Computed values

Task: estimate the GGA-PBE result for ordered Sr$_{0.5}$Ca$_{0.5}$CuSe$_{2}$ [P4/mmm] (-1.5% (100) biaxial strain).
Answer: density of states N(E) averaged over approximately E$_{F}$ ± 0.2 eV 0.322 states/eV per atom, ΔE vs. the undeformed cell 2.750 meV atom⁻¹ and mean in-plane normal stress in the tension-positive convention -1.175 GPa

Q: What does GLLB-SC give for Ge$_{2}$PbS$_{5}$Si [Cm] (remark: doubtful)?
A: The m$_{h}$* (harmonic average over directions) is 0.607 m0.

Q: What does optB88-vdW give for CaCd$_{2}$Cl$_{8}$Mg [P2/m] (under +3.38% shear between [010] and [100])?
A: The electron band mass is 0.45 m0.

Task: estimate the r²SCAN result for tungsten diarsenide (WAs$_{2}$) [C2/m].
Answer: average nearest-neighbor distance at the 11-coordinate W site 2.807 Å

Q: What does MEAM (force field) give for FeMnNi$_{6}$ [P4/mmm] (+1% (001) biaxial strain)?
A: The ΔE vs. the undeformed cell is 1.666 meV atom⁻¹ and the mean in-plane normal stress in the tension-positive convention is 2.339 GPa.

Task: estimate the GGA-PBEsol result for ordered Mg$_{0.5}$Zn$_{0.5}$O [Cm] (ε_[100] = -2%, uniaxial).
Answer: ΔE vs. the undeformed cell 1.763 meV atom⁻¹ and σ (uniaxial, tension positive) -2.208 GPa

Measurements on NiCo2S4 (Fd-3m) find a = 9.392 Å (powder).
Task: estimate the GGA-PBEsol result for thiospinel nickel cobalt sulphide.
Answer: cell parameter a 9.193 Å, mass density 5.212 g/cm³, mean NN distance 2.159 Å, shortest bond length from S to its first coordination sphere 2.135 Å and distance from sulfur to the furthest atom in its first coordination sphere 2.218 Å

Task: estimate the GGA-PBEsol result for Ge$_{2}$HfO$_{8}$Si [Cmmm] (ε = +3.6% along [010], all other strain components zero).
Answer: computed bandgap energy 2.15 eV